intermetallic RhCuAl₂ in Fm-3m; SCAN; electronic DOS in a window of about ±0.2 eV centered on the Fermi energy 0.343 states/eV per atom; average Fermi velocity 8.781 10⁵ m/s
CrWCN in I-4m2, at 4 GPa; PBEsol; net magnetic moment μ 0.46 μB/atom
rubidium silver indium fluoride (Rb₂AgInF₆) in Fm-3m; PBEsol; static dielectric constant ε_0 17.3
cerium bismuth oxide (Ce₂BiO₂) in I4/mmm, +1.5% isotropic strain within the (100) plane; PBEsol; atomic volume 20.5 Å³/atom [measured: unstrained Ce2BiO2 (I4/mmm): volume = 22.35 Å³/atom (diffraction)]
Chevrel-phase Mo₆NaSe₈, +2% isotropic strain within the (10-10) plane; PBEsol; electronic DOS in a window of about ±0.4 eV centered on the Fermi energy 0.528 states/eV per atom; strain energy 3.346 meV atom⁻¹; half-trace of the in-plane stress tensor (compression negative) 1.550 GPa
MoWCSi in P3m1, (0001)-plane biaxial strain: +2%, cell clamped out of plane; PBE; electronic DOS in a window of about ±0.2 eV centered on the Fermi energy 0.360 states/eV per atom; average Fermi velocity 4.119 10⁵ m/s; strain energy 17.45 meV atom⁻¹; half-trace of the in-plane stress tensor (compression negative) 10.57 GPa
rosiaite-type SrSb₂O₆, uniaxial [0001] strain of -1%; PBE+D3(BJ); electron effective mass 0.40 m_e
AlBNSb in Pmm2; PBEsol; electronic DOS in a window of about ±0.2 eV centered on the Fermi energy 0.256 states/eV per atom; average Fermi velocity 7.104 10⁵ m/s
indium gallium oxide (In₃GaO₆) in R3, -1% isotropic strain within the (0001) plane; PBEsol; ε_⊥ (normal to the (0001) plane) 1.014 %
aluminum scandium oxide (AlScO₃) in P3m1; MS2; electron effective mass 0.44 m_e
TaNbCN in Pmm2; PBEsol; d_max from N to its first coordination shell 2.264 Å
GeSi₇ in Amm2; PET-MAD-S 1.6 (machine-learned potential); atomic volume 20.4 Å³/atom
beta-Ge₃N₄ in P6₃/m, +1.2% isotropic strain within the (0001) plane; PET-OMat-S (machine-learned potential); atomic volume 13.0 Å³/atom
sodium silver lutetium oxide (NaAgLu₂O₄) in I-4m2; rSCAN; computed minimum direct energy gap 2.938 eV
scandium aluminum nitride (Sc₅AlN₆) in C2/m, ε = +1% along [100], all other strain components zero; PBE (remark: doubtful: the gap is so narrow that the bands may be inverted); hole effective mass (harmonic mean over directions) 0.334 m_e
aluminum vanadium nitride (Al₃V₃N₈) in P-6; MACE-MPA-0 (machine-learned potential); E_form -0.91 eV/atom